Q: What does hybrid DFT (HSE06) give for ordered Ca<sub>3</sub>W<sub>0.5</sub>Mo<sub>0.5</sub>O<sub>6</sub> (P-1)?
A: The calculated bandgap energy is 3.95 eV.

Task: estimate the hybrid DFT (HSE06) result for Si(BO<sub>3</sub>)Cl (P-1).
Answer: calculated E<sub>g</sub> (direct) 7.66 eV

Task: estimate the r2SCAN+U result for Li<sub>4</sub>Fe<sub>3</sub>O<sub>7</sub> (C2).
Answer: net spin moment 0.00 μB per atom

Q: What does DFT (r2SCAN) give for NaLi<sub>5</sub>O<sub>3</sub> (R-3m)?
A: The net spin moment is 0.00 μB per atom.

Q: What does DFT (r2SCAN) give for LuGaAl (P-6m2)?
A: The net spin moment is 0.00 μB per atom.

Q: What does DFT (r2SCAN) give for GdYSeS (R3m)?
A: The net spin moment is 0.00 μB per atom.

Q: What does hybrid DFT (HSE06) give for wurtzite-derived ZnTiN<sub>2</sub>?
A: The ΔE<sub>f</sub> is -0.97 eV atom⁻¹.

Task: estimate the DFT (r2SCAN) result for AuCu3-type LuPd<sub>3</sub>.
Answer: rigidity modulus 57 GPa and E 152 GPa

Task: estimate the r2SCAN+rVV10 result for RbSb (C2/m).
Answer: atomic volume 48.0 Å^3/atom
In experiments on RbSb (P21/c), the volume is 41.24 Å³/atom (293 K, diffraction).

Task: estimate the DFT (r2SCAN) result for LuTi2Ga4 (I4/mmm).
Answer: rigidity modulus 65.5 GPa and E 163 GPa

Q: What does r2SCAN+U give for Na2CoGeO4 (Pmn21)?
A: The ΔE<sub>f</sub> is -1.81 eV atom⁻¹.

Task: estimate the DFT (r2SCAN) result for NiAsP (P2<sub>1</sub>).
Answer: ΔE<sub>f</sub> -0.33 eV atom⁻¹